Simulation summary

Compound	Space group	Case	lab value	Method	Remark	Result
BiHfBaNaO6	F-43m, No. 216	uniaxial strain ∥ [110]: -2.25%, transverse dimensions constant	-	PBE	-	total energy per atom referenced to zero strain 6.137 meV per atom; σ_uniaxial (tensile > 0) -5.773 GPa
TiSiC2	P63mc	-1% biaxial strain in the (0001) plane	-	HSE06	-	computed Eg 1.7 eV
TiWO4	P-42_1m, No. 113	+4.5% (001) biaxial strain, out-of-plane dimension fixed	-	PBE	doubtful: the average over energy may be far from the value at the Fermi level itself, and can even change the other way	density of states within about 0.4 eV of the Fermi energy 0.490 states/eV per atom
Zr3Ge3N8	R-3m, No. 166	-	-	PBE	-	enthalpy of formation -0.5 eV per atom
Bi2GaTl	P-4m2, No. 115	-	-	MACE-MPA-0 (machine-learned potential)	doubtful; without LO-TO splitting	top zone-centre optical mode 59 cm^-1
PdPtFeMn	P4mm, No. 99	-	-	r2SCAN	not the ground state	mean atomic volume 15 Å3/atom
SnGe	P6_3mc, No. 186	+0.8% [11-20] uniaxial strain	-	LDA	-	computed Eg 0.0 eV
Cd4S2SeTe	Cm, No. 8	-3% (001) biaxial strain	-	MS2	doubtful	harmonic average of the effective mass of holes over crystal directions 0.308 m0
In2Al2GaN5	C2	-	-	PBE	-	CBM effective mass 0.16 m0
wurtzite MgTe	P63mc	+2.4% uniaxial strain along [0001]	-	PBE	-	total energy per atom referenced to zero strain 2.629 meV per atom; σ_uniaxial (tensile > 0) 1.050 GPa
Ga2YN3	Immm, No. 71	-	-	PBEsol	-	lowest zone-centre optic mode frequency (negative when imaginary) -253.4 cm^-1
α-NaMnO2	C2/m	-	-	revPBE+U	not the ground state	net magnetization 1.0 μB per atom
ZnHgSSe	R3m, No. 160	-	-	PET-OMAD-S (machine-learned potential)	-	enthalpy of formation -0.4 eV per atom
Ta3VSi4	Pmm2, No. 25	-	-	PBE	-	theoretical density 9.513 g/cm³; mean nearest-neighbour (NN) spacing 2.601 angstrom; length of lattice vector a 3.177 angstrom; cell length b 7.957 angstrom; lattice parameter c 4.875 angstrom; avg. NN distance at the V site (10 neighbors) 2.707 angstrom
In4AlSb5	R3m	-	-	PBE	-	theoretical density 5.170 g/cm³; mean nearest-neighbour (NN) spacing 2.815 angstrom; length of lattice vector a 4.634 angstrom; lattice parameter c 56.74 angstrom; avg. NN distance at the Sb site (4 neighbors) 2.838 angstrom
titanium	Im-3m, No. 229	-	volume = 17.68 Å³/atom (298 K, diffraction)	PBE	-	mean atomic volume 17 Å3/atom